formula; space group; case; functional; remark; result; experiment
Zn6MnO8; Fm-3m; -; PBE0; -; computed band gap 4.1 eV; -
GeO2; P63/mmc; -; HSE06; -; computed band gap 4.5 eV; GeO2 (rutile, P42/mnm): band gap 4.6 eV (single crystal, spectroscopic ellipsometry)
HfMo2Cr; P2/m; -; PBEsol; -; "shortest Mo nearest-neighbour distance 2.632 Å; d_max from Mo to its first coordination shell 3.289 Å"; -
RuIr3O8; R-3; -; AM05; doubtful: the average over energy may be far from the value at the Fermi level itself, and can even change the other way; electronic density of states near the Fermi level (within about 0.4 eV) 0.578 states/eV per atom; -
ordered Sn0.25Ge0.75; P-4m2; -; GFN1-xTB (tight binding); without LO-TO splitting; top zone-centre optical mode 230 cm-1; -
ordered W0.5Mo0.5; Cmmm; -; revPBE; -; electronic density of states near the Fermi level (within about 0.2 eV) 0.536 states/eV per atom; -
Li2PdO2; Immm; -1.5% uniaxial strain along [010]; PBEsol; -; "energy relative to the unstrained structure 1.140 meV atom⁻¹; σ (uniaxial, tension positive) -2.009 GPa"; -
MgCu2O4; I41/a; -; PBE; -; reciprocal of the direction-averaged inverse hole effective mass 2.924 m0; -
In2AlPAs2; Imm2; +4.5% shear strain between [010] and [001]; PBEsol; -; "reciprocal of the direction-averaged inverse hole effective mass 0.114 m0; energy relative to the unstrained structure 6.835 meV atom⁻¹; τ_shear 1.928 GPa"; -
TiAs (titanium arsenide); Fm-3m; -4.5% biaxial strain in the (001) plane; PET-OMat-S (machine-learned potential); without LO-TO splitting; top zone-centre optical mode 337 cm-1; -
CoRu3GeSi3; Pm; -; PBEsol; -; net magnetization 0.0 μB/atom; -
HfTiO4; Pmmn; at 4 GPa; PBEsol; -; electron band mass 0.90 m0; -
RuCoNiSi6; P3m1; at 5 GPa; PBE; -; "a-axis length 3.825 Å; lattice parameter c 9.542 Å; crystal density 5.318 g/cm³; average nearest-neighbor distance 2.318 Å; shortest Si nearest-neighbour distance 2.264 Å; d_max from Si to its first coordination shell 2.916 Å"; -
ZrHfO4; I-4m2; on the lattice of ZrTiO4; PBE; -; "lowest ω_opt(Γ) (< 0 if imaginary) 65.78 cm-1; one-third of the trace of the high-frequency dielectric tensor 4.265; directionally averaged long-wavelength refractive index 2.065; refractive index difference ne − no -0.053"; -
TiRuO4; P21/c; +3% biaxial strain in the (010) plane, other dimensions held; LDA; -; "electronic density of states near the Fermi level (within about 0.4 eV) 0.710 states/eV per atom; maximum local spin moment 0.005 μ_B"; -
SnPbI4; P2/m; -; rev-vdW-DF2; -; electron band mass 0.31 m0; -
SiGe; P63/mmc; -; LDA; doubtful: it includes the strain energy of another functional's geometry; enthalpy of formation 0.3 eV atom⁻¹; -
AuPdSnBi; P3m1; -; PBEsol; -; volume 22 Å³ per atom; -
chalcopyrite cadmium tin arsenide; -; -; PBE; doubtful: it includes the strain energy of another functional's geometry; enthalpy of formation -0.1 eV atom⁻¹; formation enthalpy -60.7 kJ/mol
Mg2CdZn2O5; R3m; +1% uniaxial strain along [11-20]; SevenNet-0+D3(BJ) (machine-learned potential); -; volume 13 Å³ per atom; -
GePb2O6; C222; -; MACE-MPA-0 (machine-learned potential); -; lowest ω_opt(Γ) (< 0 if imaginary) -104.5 cm-1; -
YAl3InN5; Imm2; -; SCAN; -; reciprocal of the direction-averaged inverse hole effective mass 0.486 m0; -
Zr2VN3; P-6m2; -; PET-MAD-S 1.6 (machine-learned potential); -; volume 11 Å³ per atom; -
AlGaMgO4; R3m; at 9 GPa; HSE06; -; computed min. direct gap 5.081 eV; -